DFT results

According to DFT-r2SCAN, HfSi5C6 (space group No. 146) ((0001) in-plane biaxial strain of +1.5%) (remark: without LO-TO splitting) has a highest-frequency Γ mode without LO–TO splitting of 862 1/cm.

According to r2SCAN+D3(BJ), Be4Si3CN8 (space group No. 5) (remark: without LO-TO splitting) has a highest-frequency Γ mode without LO–TO splitting of 1060 1/cm.

At the DFT-r2SCAN level, Ti2Ga (space group No. 194) (remark: without LO-TO splitting) shows a highest-frequency Γ mode without LO–TO splitting of 305 1/cm.

According to rVV10, MnSeF (space group No. 156) (applied [11-20]–[1-100] shear of +1.5%) (remark: without LO-TO splitting) has a highest-frequency Γ mode without LO–TO splitting of 295 1/cm.

According to DFT-PBEsol, SrCuGe (space group No. 194) ((11-20) in-plane biaxial strain of +0.8%) (remark: without LO-TO splitting) has a highest-frequency Γ mode without LO–TO splitting of 228 1/cm.

According to DFT-r2SCAN, La2PtGa3 (space group No. 44) (remark: without LO-TO splitting) has a highest-frequency Γ mode without LO–TO splitting of 243 1/cm.

At the DFT-PBEsol level, Rb2BaCd2O4 (space group C2/m) (remark: without LO-TO splitting) shows a highest-frequency Γ mode without LO–TO splitting of 484 1/cm.

In the lab, PbO2 (P42/mnm) shows a highest zone-centre phonon of 653 cm⁻¹ (Raman). According to MACE-MPA-0 (machine-learned potential), lead dioxide (PbO2) (space group No. 58) (remark: without LO-TO splitting) has a highest-frequency Γ mode without LO–TO splitting of 600 1/cm.

At the CHGNet 0.3.0 (machine-learned potential) level, Hf3CO2 (space group No. 71) ((001) in-plane biaxial strain of +2%, no out-of-plane cell relaxation) (remark: without LO-TO splitting) shows a highest-frequency Γ mode without LO–TO splitting of 593 1/cm.

According to DFT-PBEsol, NiZn2Si (space group No. 139) (remark: without LO-TO splitting) has a highest-frequency Γ mode without LO–TO splitting of 290 1/cm.

At the DFT-HSE06 level, V3W2 (space group No. 139) (remark: without LO-TO splitting) shows a highest-frequency Γ mode without LO–TO splitting of 307 1/cm.

According to rVV10, TiSeTe (space group No. 156) (at the lattice parameters of MnSeTe) (remark: without LO-TO splitting) has a highest-frequency Γ mode without LO–TO splitting of 274 1/cm.

At the MACE-MPA-0 (machine-learned potential) level, ZrTa2TiSi2 (space group No. 8) (remark: without LO-TO splitting) shows a highest-frequency Γ mode without LO–TO splitting of 312 1/cm.

At the SevenNet-0 (machine-learned potential) level, Ti4NbCo5 (space group P4/mmm) (remark: without LO-TO splitting) shows a highest-frequency Γ mode without LO–TO splitting of 207 1/cm.

According to PET-MAD-S 1.6 (machine-learned potential), Zn5STe4 (space group R3m) (+3.38% shear strain between [11-20] and [0001]) (remark: without LO-TO splitting) has a highest-frequency Γ mode without LO–TO splitting of 304 1/cm.

At the DFT-r2SCAN level, Cu2Al2S3Te (space group C2) (remark: without LO-TO splitting) shows a highest-frequency Γ mode without LO–TO splitting of 426 1/cm.

At the PET-OMat-S (machine-learned potential) level, Ga4C3 (space group No. 166) ((0001) in-plane biaxial strain of -0.8%) (remark: without LO-TO splitting) shows a highest-frequency Γ mode without LO–TO splitting of 634 1/cm.

At the DFT-r2SCAN level, NaLiZnGeSe4 (space group Pc) (remark: without LO-TO splitting) shows a highest-frequency Γ mode without LO–TO splitting of 330 1/cm.

At the DFT-PBEsol level, Hg4STe3 (space group No. 8) (at the lattice parameters of Cd4STe3) (remark: without LO-TO splitting) shows a highest-frequency Γ mode without LO–TO splitting of 250 1/cm.

According to DFT-PBEsol, lead(IV) sulfide (PbS2) (space group No. 58) (remark: without LO-TO splitting) has a highest-frequency Γ mode without LO–TO splitting of 486 1/cm.

At the DFT-r2SCAN level, MgZrIrIn (space group No. 216) (remark: without LO-TO splitting) shows a highest-frequency Γ mode without LO–TO splitting of 293 1/cm.

At the DFT-PBEsol level, BaCdOSe (space group No. 186) (remark: without LO-TO splitting) shows a highest-frequency Γ mode without LO–TO splitting of 502 1/cm.

At the DFT-r2SCAN level, ScLaPt2Al2 (space group No. 164) (remark: without LO-TO splitting) shows a highest-frequency Γ mode without LO–TO splitting of 330 1/cm.

In the lab, HfS2 (P-3m1) shows a highest zone-centre phonon of 338 cm⁻¹ (Raman at room temperature). At the rVV10 level, CdI2-type hafnium disulfide (remark: without LO-TO splitting) shows a highest-frequency Γ mode without LO–TO splitting of 322 1/cm.

According to DFT-PBEsol, In3AlSb3As (space group No. 8) (remark: without LO-TO splitting) has a highest-frequency Γ mode without LO–TO splitting of 318 1/cm.

At the SevenNet-0 (machine-learned potential) level, Ti2Pt2Ni2InAl (space group No. 115) (under uniaxial strain of +1% in the [001] direction) (remark: without LO-TO splitting) shows a highest-frequency Γ mode without LO–TO splitting of 286 1/cm.

According to DFT (LDA), lead bromide (PbBr2) (space group No. 225) (remark: without LO-TO splitting) has a highest-frequency Γ mode without LO–TO splitting of 121 1/cm.

According to PET-MAD-S 1.6+D3(BJ) (machine-learned potential), ZnCd3S2Te2 (space group No. 8) (remark: without LO-TO splitting) has a highest-frequency Γ mode without LO–TO splitting of 304 1/cm.

At the DFT-r2SCAN level, ZnInNO (space group No. 26) (remark: without LO-TO splitting) shows a highest-frequency Γ mode without LO–TO splitting of 579 1/cm.

At the PET-OMAD-S (machine-learned potential) level, HfV2Ga4 (space group No. 139) (remark: without LO-TO splitting) shows a highest-frequency Γ mode without LO–TO splitting of 291 1/cm.

At the DFT-r2SCAN level, BaSr2NiSi2O8 (space group No. 164) (remark: without LO-TO splitting) shows a highest-frequency Γ mode without LO–TO splitting of 1016 1/cm.

At the DFT-PBEsol level, LaZn4In (space group No. 65) (remark: without LO-TO splitting) shows a highest-frequency Γ mode without LO–TO splitting of 224 1/cm.